Calculated properties

According to PET-OMat-S (machine-learned potential), AlN2Zr (P-3m1) has a shear modulus (VRH average) of 146.0 GPa, a Young's modulus (Voigt–Reuss–Hill average) of 359.3 GPa, an elastic tensor component C11 of 451.3 GPa, an elastic tensor component C12 of 98.21 GPa, an elastic tensor component C13 of 63.79 GPa and an elastic tensor component C33 of 665.5 GPa.
At the SevenNet-l3i5+D3(BJ) (machine-learned potential) level, AlInO3 (R32) shows a shear modulus (VRH average) of 87.34 GPa, a Young's modulus (Voigt–Reuss–Hill average) of 228.3 GPa, an elastic tensor component C11 of 346.7 GPa, an elastic tensor component C12 of 172.1 GPa, an elastic tensor component C13 of 118.5 GPa and an elastic tensor component C33 of 282.6 GPa.
According to MACE-MPA-0+D3(BJ) (machine-learned potential), AlGaLu2O6 (P-6m2) has a shear modulus (VRH average) of 80.95 GPa, a Young's modulus (Voigt–Reuss–Hill average) of 209.8 GPa, an elastic tensor component C11 of 248.2 GPa, an elastic tensor component C12 of 119.9 GPa, an elastic tensor component C13 of 140.9 GPa and an elastic tensor component C33 of 245.0 GPa.
According to r2SCAN, NaAuO (Cmme) has a shear modulus (VRH average) of 6.50 GPa, a Young's modulus (Voigt–Reuss–Hill average) of 18.66 GPa, a VRH Poisson's ratio of 0.436, an isotropic aggregate VP of 2.841 km/s and a transverse sound velocity vt of the polycrystalline aggregate of 0.959 km/s.
At the SevenNet-0 (machine-learned potential) level, BiGaO4 (P3121) shows a shear modulus (VRH average) of 5.45 GPa, a Young's modulus (Voigt–Reuss–Hill average) of 14.96 GPa, an elastic tensor component C11 of 24.93 GPa, an elastic tensor component C12 of 15.93 GPa, an elastic tensor component C13 of 12.09 GPa and an elastic tensor component C33 of 51.37 GPa.
At the PET-OMat-S (machine-learned potential) level, Mg5SSe3Te (Imm2) shows a shear modulus (VRH average) of 15.29 GPa, a Young's modulus (Voigt–Reuss–Hill average) of 41.11 GPa, a VRH Poisson's ratio of 0.344, an isotropic aggregate VP of 4.539 km/s, a transverse sound velocity vt of the polycrystalline aggregate of 2.211 km/s and a Debye characteristic temperature from elastic data of 245.0 K.
At the PBEsol level, wurtzite cadmium sulphide (P63mc) shows a shear modulus (VRH average) of 17.33 GPa, a Young's modulus (Voigt–Reuss–Hill average) of 47.51 GPa, an elastic tensor component C11 of 85.77 GPa, an elastic tensor component C12 of 52.38 GPa and an elastic tensor component C13 of 45.06 GPa. In experiments on it, the shear modulus is 15 GPa (hexagonal, polycrystal, 293 K), the Young's modulus is 42 GPa, the C11 is 90.7 GPa, the C12 is 58.1 GPa (wurtzite, 300 K) and the C13 is 46.38 GPa (hexagonal, single crystal).
At the PET-MAD-S 1.6+D3(BJ) (machine-learned potential) level, Al2N5Sc2Y (R-3m) shows a shear modulus (VRH average) of 146.9 GPa, a Young's modulus (Voigt–Reuss–Hill average) of 356.9 GPa, an elastic tensor component C11 of 415.2 GPa, an elastic tensor component C12 of 125.0 GPa, an elastic tensor component C13 of 81.62 GPa and an elastic tensor component C33 of 467.7 GPa.